Computed values

PET-OMat-S (machine-learned potential) run on SiGe in Pmma, -0.5% biaxial strain in the (001) plane (remark: without LO-TO splitting) finished: ω_max(Γ) = 472 cm-1 [observed: Si0.5Ge0.5 (diamond-type random alloy, Fd-3m): highest zone-centre phonon = 490 cm⁻¹ (film, 300 K, Raman scattering)]
PBEsol run on aluminium niobate in Pbcn, -1.2% biaxial strain in the (001) plane (remark: doubtful) finished: electron band mass = 1.12 m_0
MACE-MPA-0 (machine-learned potential) run on ordered NaMg0.5Cd0.5 in P6_3/mmc, +1.5% uniaxial strain along [1-100] (remark: without LO-TO splitting) finished: ω_max(Γ) = 186 cm-1
PET-OMat-S (machine-learned potential) run on magnesium metastannate in R32, -1.2% uniaxial strain along [11-20] finished: strain-induced change in total energy = 1.002 meV per atom, stress along the uniaxial loading direction (positive for tension) = -2.290 GPa
PBEsol run on Al2ScN3 in P3m1, on the lattice of Al2GaN3 finished: mean nearest-neighbour (NN) spacing = 1.878 angstrom, mean Sc-site bond distance (CN = 4) = 1.990 angstrom
PBEsol run on lead sulphide, atomically thin sheet finished: wavenumber of the lowest-lying optical phonon at the Brillouin zone centre (negative if imaginary) = 37.02 cm-1
PBE run on La2CoZrO6 in Fm-3m, on the lattice of La2CoTiO6 (remark: doubtful) finished: density of states within about 0.2 eV of the Fermi energy = 0.321 states/eV per atom, spin polarization near E_F = 77.98 %, largest on-site spin moment = 0.792 Bohr magnetons
r2SCAN run on Cr in Im-3m finished: density of states within about 0.2 eV of the Fermi energy = 0.609 states/eV per atom, mean Fermi speed = 5.677 10⁵ m/s, isotropically averaged Drude plasma energy = 7.257 eV, orientationally averaged ρλ figure of merit = 5.976 10⁻¹⁶ Ω m²
Stillinger-Weber (force field) run on ordered Cd0.6Hg0.4Te in I-4m2 finished: mean atomic volume = 33.9 Å³/atom
HSE06 run on TaNbO5 in Pm finished: theoretical energy gap = 3.43 eV
GFN1-xTB (tight binding) run on TaW3S2Se6 in Pm finished: wavenumber of the lowest-lying optical phonon at the Brillouin zone centre (negative if imaginary) = 21.28 cm-1
PW91 run on antifluorite lithium telluride, at 1 GPa finished: electron band mass = 0.35 m_0
AM05 run on Fe3NiB2 in Fmm2, +2.25% shear strain between [001] and [100] finished: density of states within about 0.2 eV of the Fermi energy = 0.740 states/eV per atom, spin polarization near E_F = -19.13 %, largest on-site spin moment = 1.999 Bohr magnetons
revPBE run on MnFe3B4 in Pm finished: density of states within about 0.2 eV of the Fermi energy = 0.605 states/eV per atom, spin polarization near E_F = -63.62 %, largest on-site spin moment = 1.691 Bohr magnetons
LDA run on awaruite (Ni3Fe), +2% biaxial strain in the (001) plane (remark: doubtful) finished: mean Fermi speed = 2.661 10⁵ m/s
PBEsol run on Li2TaNbO6 in Fm-3m (remark: without LO-TO splitting) finished: ω_max(Γ) = 977 cm-1